DFT results

Ba2AgCuTe2F2 (P-4m2), neutral Te vacancy, 32-atom cell / DFT-PBEsol / calculated largest E_g near the Fermi energy 1.272 eV / calculated E_LUMO − E_HOMO 1.272 eV
ZrSn₃S₇Se (No. 156), neutral Li at an interstitial site, 36-atom supercell / rVV10 (remark: doubtful) / calculated largest E_g near the Fermi energy 0.609 eV
TiSnPt₂S₈ (No. 10) / PBE0 / calculated largest E_g near the Fermi energy 0.660 eV / calculated E_LUMO − E_HOMO 0.660 eV
Ag₂GeS₃ (No. 36) / DFT-HSE06 / calculated largest E_g near the Fermi energy 1.641 eV / calculated E_LUMO − E_HOMO 1.641 eV; vs measured: band gap = 1.98 eV (optical absorption edge)
NiPtO₃ (No. 148) / r²SCAN0 (remark: not the ground state) / calculated largest E_g near the Fermi energy 4.332 eV / calculated E_LUMO − E_HOMO 4.332 eV / maximum spin magnetic moment on a single atom 1.765 μB
rhombohedral BiAlO₃, substitutional Pd impurity at the Al site, 1 out of 8 / GW (G0W0 from r²SCAN) / calculated largest E_g near the Fermi energy 2.369 eV / calculated E_LUMO − E_HOMO 2.369 eV
Zn₅STe₄ (No. 8), substitutional Cl impurity at the Te site (site 2 of 2), 1 out of 12 / DFT-HSE06 / calculated largest E_g near the Fermi energy 1.829 eV / calculated E_LUMO − E_HOMO 0.000 eV
2H-SnS₂ (No. 164), substitutional Pt impurity at the Sn site, 1 out of 9 / optB88-vdW / calculated largest E_g near the Fermi energy 1.524 eV / calculated E_LUMO − E_HOMO 1.524 eV; vs measured: undoped SnS2 (2H, P-3m1): band gap = 2.2 eV (indirect)